| Formula | Space group | Case | Method | Remark | Maximum zone-center phonon frequency (no LO-TO splitting) [1/cm] | experiment |
|---|---|---|---|---|---|---|
| trigonal MnLaSbO6 | P312 | -3% biaxial strain in the (10-10) plane, other dimensions held | MACE-MPA-0 (machine-learned potential) | without LO-TO splitting | 709 | - |
| orthorhombic GaLi2 | Cmcm | - | LDA | without LO-TO splitting | 448 | - |
| orthorhombic Al3ScSi2O10 | Pnn2 | - | r2SCAN | without LO-TO splitting | 1060 | - |
| trigonal GaB2P2Sb | P3m1 | at 10 GPa | r2SCAN | without LO-TO splitting | 792 | - |
| rhombohedral AgFeCa2O6 | R-3 | - | r2SCAN | without LO-TO splitting | 591 | - |
| tetragonal MgO | P4_2/mnm | - | HSE06 | without LO-TO splitting | 632 | MgO (rocksalt, Fm-3m): highest zone-centre phonon 396.5 cm⁻¹ (single crystal, 295 K, infrared reflectance) |
| orthorhombic PtPdRuTi | Pmmm | - | MACE-MPA-0 (machine-learned potential) | without LO-TO splitting | 207 | - |
| tetragonal MgGeAs2 | I-42d | - | PBEsol | without LO-TO splitting | 289 | - |
| hexagonal PdBaP | P6_3/mmc | - | r2SCAN | without LO-TO splitting | 265 | - |
| cubic AlZnMgCa | F-43m | at 1.5 GPa | LDA | without LO-TO splitting | 276 | - |
| orthorhombic CoW | Pmma | +0.75% biaxial strain in the (001) plane | HSE06 | without LO-TO splitting | 261 | - |
| cubic GaRh2Ge | Fm-3m | - | PBEsol | without LO-TO splitting | 193 | - |
| BeMgCd2Te4 | P-42m | +0.8% biaxial strain in the (001) plane | PBEsol | without LO-TO splitting | 407 | - |
| triclinic ordered Ta0.5Nb0.5WMo4 | P-1 | +2.4% biaxial strain in the (100) plane | MACE-MPA-0 (machine-learned potential) | without LO-TO splitting | 241 | - |
| L12 Co3Ti | - | +2.4% biaxial strain in the (110) plane, other dimensions held | PBEsol | without LO-TO splitting | 275 | - |
| cubic AuSrBaSb | F-43m | - | PBEsol | without LO-TO splitting | 109 | - |
| LaLuO3 | P63/mmc | - | PBEsol | without LO-TO splitting | 586 | - |
| trigonal AlIn5N3P3 | P3m1 | +1.8% shear strain between [0001] and [1-100] | PET-OMat-S (machine-learned potential) | without LO-TO splitting | 665 | - |
| cubic GaIr2V | Fm-3m | - | PBEsol | without LO-TO splitting | 233 | - |
| rhombohedral Ag2Mo | R-3m | - | PET-MAD-S 1.6 (machine-learned potential) | without LO-TO splitting | 173 | - |
| tetragonal Co6Ti4MgLu | I4/mmm | - | PBEsol | without LO-TO splitting | 308 | - |
| rhombohedral AuCa2O2Br | R-3m | -1.5% biaxial strain in the (0001) plane | PBEsol | without LO-TO splitting | 603 | - |
| tetragonal LiScBa2O4 | P4/mmm | - | MACE-MPA-0 (machine-learned potential) | without LO-TO splitting | 853 | - |
| monoclinic ordered AlSe0.25S0.75 | Cm | - | MACE-MPA-0+D3(BJ) (machine-learned potential) | without LO-TO splitting | 427 | - |